Computed values

With DFT-r2SCAN, we obtain for cubic MnSn intermetallic [P2$_1$3] (on the lattice of MnGe) a calculated bandgap of 0.00 eV.
With mBEEF, we obtain for IrNiSi2 [Pmn21] (remark: doubtful: it includes the strain energy of another functional's geometry) a formation energy from the elements of -0.59 eV per atom.
Calculations on trigonal scandium gallium aluminum nitride ScGa$_4$AlN$_6$ [P3m1] with DFT-PBEsol yield a single-crystal elastic constant C13 of 102.7 GPa, a single-crystal elastic constant C33 of 333.7 GPa, a single-crystal elastic constant C44 of 63.61 GPa, a Poisson's ratio (Voigt–Reuss–Hill average) of 0.296, a longitudinal sound speed in the polycrystalline material of 7.546 km/s and a polycrystalline shear wave velocity of 4.065 km/s.
Calculations on orthorhombic cesium mercury bromide Cs$_2$HgBr [Cmcm] with PET-OMat-S (machine-learned potential) yield an incompressibility of 6 GPa.
Calculations on Zr2SSeTe2 [P3m1] with DFT (LDA) yield a volume per atom of 25.0 Å^3/atom.
With DFT-r2SCAN, we obtain for NaAuI2 [P63/mmc] a density of 4.711 g/cm³, an avg. NN distance r$_{NN}$ of 2.722 angstrom, a cell length a of 4.806 angstrom, a c-axis lattice parameter of 16.70 angstrom and a mean distance between the sodium site and the 6 closest atoms of 3.211 angstrom.
Calculations on tetragonal hafnium aluminum carbide HfAlC$_2$ [P4/mmm] with BEEF-vdW yield a volume per atom of 11.5 Å^3/atom.
With DFT-r2SCAN, we obtain for rhombohedral bismuth tin arsenide Bi$_2$Sn$_3$As$_6$ [R3m] a density of states within about 0.4 eV of the Fermi energy of 0.253 states/eV per atom.
With rVV10, we obtain for HgO [I4/m] (on the lattice of CdO) a calculated bandgap of 0.55 eV. As measured, unstrained HgO (Pnma) has a band gap of 1.9 eV (powder).
Calculations on rhombohedral Hf$_2$WAl$_3$ intermetallic [R-3m] (-1.5% uniaxial strain along [0001]) with PET-OMAD-S (machine-learned potential) yield a lowest optical-branch frequency at the BZ center (negative for an imaginary mode) of 84.95 cm^-1.
With PET-OMAD-S (machine-learned potential), we obtain for monoclinic La$_2$Al$_2$TeSe$_3$ [Pm] (on the lattice of La2Ga2TeSe3) a lowest optical-branch frequency at the BZ center (negative for an imaginary mode) of 58.04 cm^-1.
Calculations on orthorhombic chromium boride CrB$_4$ [Immm] (-1.6% uniaxial strain along [100]) with DFT-r2SCAN yield a cell length a of 2.803 angstrom, a lattice constant b of 4.746 angstrom, a c-axis lattice parameter of 5.469 angstrom, a density of 4.348 g/cm³, an avg. NN distance r$_{NN}$ of 1.794 angstrom and a minimum first-shell coordination distance d$_{min}$ of B of 1.720 angstrom. In experiments on CrB4 (Immm), a = 2.872, b = 4.748, c = 5.486 Å (293 K, diffraction, on the paper's own axes). In experiments on unstrained CrB4 (orthorhombic, Pnnm), the density is 4.25 g/cm³.
Calculations on hexagonal Ti$_6$AgSn intermetallic [P-6m2] with DFT-r2SCAN (remark: doubtful) yield a phonon-induced electrical resistivity parallel to the basal plane at 300 K of 111.0 μΩ-cm, a phonon-limited electrical resistivity ρ$_c$ at 300 K of 186.7 μΩ-cm, an e-ph coupling constant of 0.371 and an electron mean free path (EMFP) at 300 K of 2.149 nm.
With SevenNet-l3i5 (machine-learned potential), we obtain for tetragonal Mg$_2$SnSiAs$_4$ [I-4] a shear modulus (VRH average) of 16.60 GPa, an E$_{VRH}$ of 45.13 GPa, a single-crystal elastic constant C11 of 73.46 GPa, a single-crystal elastic constant C12 of 47.41 GPa, a single-crystal elastic constant C13 of 45.30 GPa and a single-crystal elastic constant C33 of 61.09 GPa.
Calculations on Mg2Pd3Sb [P-3m1] (-2.4% biaxial strain in the (0001) plane) with HSEsol yield a calculated bandgap of 0.00 eV.
With SevenNet-0 (machine-learned potential), we obtain for rhombohedral Na$_5$Al$_2$ intermetallic [R-3m] (remark: without LO-TO splitting) an ω$_{max}$(Γ) of 208 cm^-1.